| formula | symmetry | system | functional | remark | volume per atom [Å3/atom] | measured |
|---|---|---|---|---|---|---|
| C8H8O2S2 | P-1 | - | HSE06+D3 | - | 10.6 | volume 10.90 Å³/atom (293 K, diffraction) |
| Zr3Co2NiSi3 | P3m1 | - | PBEsol | - | 16.2 | - |
| Li2CdSnS4 | I-42m | - | LDA | - | 21.4 | Li2CdSnS4 (Pmn21): volume 22.48 Å³/atom (296 K, diffraction) |
| B5PBi2Sb2 | I-4m2 | - | PBEsol | - | 17.4 | - |
| LuGa2Al2 | I4/mmm | - | SevenNet-l3i5 (machine-learned potential) | - | 18.9 | - |
| RbCuCoTe2 | I-4m2 | - | PBEsol | - | 25.0 | - |
| SnS2 (tin disulfide) | R-3m | under an applied pressure of 2 GPa | vdW-DF2 | - | 24.5 | - |
| ordered Cd0.125Zn0.875O | P3m1 | under biaxial strain of +1% in the (11-20) plane | MACE-MPA-0 (machine-learned potential) | - | 13.0 | - |
| Ga3AlBN5 | R3m | - | PBEsol | - | 10.1 | - |
| Ni3C (nickel carbide) | P6322 | - | SevenNet-l3i5 (machine-learned potential) | - | 9.9 | - |
| CrRhPd6 | P4/mmm | - | PET-OMat-S (machine-learned potential) | not the ground state | 14.8 | - |
| BeZn5S5Se | P3m1 | - | PBEsol | - | 18.9 | - |
| NbPt3Se6Te2 | P3m1 | - | r²SCAN+D3(BJ) | - | 22.6 | - |
| MnP-type palladium monosilicide | Pnma | - | PET-OMat-S (machine-learned potential) | - | 15.1 | volume 14.51 Å³/atom (diffraction) |
| Pd3Cu7 | C2/m | +1.2% strain applied along the [001] axis | r2SCAN | - | 12.6 | - |
| ordered BeCd0.5Zn0.5Se2 | I-42m | - | vdW-DF2 | - | 23.1 | - |